DFT results

1. TiMgLa2O6 (Pmma): r2SCAN meta-GGA (remark: without LO-TO splitting) top zone-centre optical mode 738 cm-1; vs observed: TiMgLa2O6 (P21/c): highest zone-centre phonon = 722.2 cm⁻¹ (powder, Raman)
2. AlCdSiAs3 (C222_1): r²SCAN+rVV10 (remark: without LO-TO splitting) top zone-centre optical mode 406 cm-1
3. Hg2CN2Cl2 (P2_1/c): r2SCAN meta-GGA (remark: without LO-TO splitting) top zone-centre optical mode 2130 cm-1
4. MgNaAs (P6_3mc): r²SCAN+rVV10 (remark: without LO-TO splitting) top zone-centre optical mode 275 cm-1